Task: estimate the r²SCAN result for PdZn₃ (I4/mmm, #139).
Answer: volume 14 Å³ per atom

Task: estimate the r²SCAN result for H₆NaRuY (F-43m, #216).
Answer: volume 10 Å³ per atom

Task: estimate the r2SCAN+rVV10 result for GeMgNa₂S₄ (Pc, #7).
Answer: volume 22 Å³ per atom

Q: What does PBE give for BaPbPd (P6₃/mmc, #194)?
A: The volume is 32 Å³ per atom.

Task: estimate the r²SCAN result for GeTeU (P4/nmm, #129).
Answer: volume 26 Å³ per atom
Experimentally, GeTeU (I4/mmm) has a volume of 24.73 Å³/atom (diffraction).

Q: What does r2SCAN+U give for LiNbO3-type lead nickelate?
A: The volume is 12 Å³ per atom.

Task: estimate the PBE result for indium molybdate (In₂Mo₃O₁₂) (C2, #5).
Answer: volume 22 Å³ per atom

Q: What does r²SCAN give for SrMn2GaGe (I4mm)?
A: The volume is 21 Å³ per atom.